Computed values

Cs<sub>2</sub>Li<sub>4</sub>AsSb (No. 25), neutral antimony vacancy (V<sub>Sb</sub>), 32-atom cell by r²SCAN -> mean outward NN displacement Δr around the defect -0.011 Å, maximum host-atom displacement 0.220 Å
Ta7W5 (Cmmm), neutral W-on-Ta antisite (next to 8 Ta), 24-atom cell by PBEsol -> N(E) within ~0.4 eV of E<sub>F</sub> 0.761 states/eV per atom
InAuAs<sub>2</sub> (No. 12), (010)-oriented surface, 7.4 Å film by HISS (remark: doubtful: it includes the strain energy of another functional's geometry) -> surface energy γ 0.76 J/m^2
SrSn<sub>2</sub>As<sub>2</sub> (No. 166), (11-20)-oriented surface, 4.2 Å film by PBEsol -> ionisation energy 3.71 eV
Cd<sub>3</sub>SeTe<sub>2</sub> (No. 8), antimony incorporated on the tellurium sublattice (Sb<sub>Te</sub>) (site 3 of 4), 1 in 12 by PBEsol -> ΔE<sub>sub</sub> 1.59 eV
RuCuZn2 (R-3m), (10-10) surface, 7.7 Å film by r²SCAN+D3(BJ) -> N(E) within ~0.2 eV of E<sub>F</sub> 0.574 states/eV per atom
KO (potassium peroxide) (No. 64), (110)-oriented surface, 4.8 Å film by PBEsol -> ionisation energy 2.17 eV
Al<sub>4</sub>PAs<sub>2</sub>Sb (No. 121) by SG4 -> calculated band gap 0.98 eV
Sc<sub>3</sub>RuPt<sub>2</sub>, (10-10) film, about 12 Å thick ({211} on the underlying cubic axes), with Ir for the outermost Pt by PBEsol -> work function φ 3.66 eV
beta-tungsten diphosphide, bismuth incorporated on the tungsten sublattice (Bi<sub>W</sub>), 1 in 12 by optB86b-vdW -> N(E) within ~0.4 eV of E<sub>F</sub> 0.254 states/eV per atom
KFeCl<sub>3</sub> (No. 12) by PBEsol+SOC -> maximum site-projected spin moment 3.351 Bohr magnetons, highest atom-resolved orbital moment m<sub>L</sub> in absolute value 0.092 Bohr magnetons; vs experiment: KFeCl3 (Pnma): ordered moment 4.1 μB (for Fe, 4.2 K, neutron powder diffraction)
CaIr<sub>2</sub>Sn<sub>2</sub> (No. 129), neutral iridium on the tin site (Ir<sub>Sn</sub>) (4-fold site), 30-atom cell, from the pure elements by optB86b-vdW (remark: doubtful: it includes the strain energy of another functional's geometry) -> ΔE<sub>f</sub> 1.35 eV